At the r2SCAN meta-GGA level, the (110) facet of tetragonal RhPt4Al5 (space group P4/m) (14.3-Å-thick slab) shows a mean distance to the nearest neighbour of 2.556 Å, a distance between the film's outermost nuclei of 13.18 Å and a shortest distance between two atoms of 2.488 Å.

At the HSE06+D3(BJ) level, a Cl substitutional on S (site 2 of 5) in monoclinic Nb2W2S5Se3 (space group Pm) (1/10 substitution) shows a density of states within about 0.4 eV of the Fermi level of 0.303 states/eV per atom.

At the DFT-LDA level, Heusler-type Mn3Si shows a density of states within about 0.4 eV of the Fermi level of 1.088 states/eV per atom, a spin polarisation near the Fermi level of 48.81 % and a largest spin moment on one atom of 1.955 μB. As measured, it has an ordered moment of 0.19 μB (single crystal, for Mn, single-crystal neutron diffraction).

According to r2SCAN+SOC, monoclinic Y2ScC (space group C2/c) has a formation energy of -0.31 eV per atom.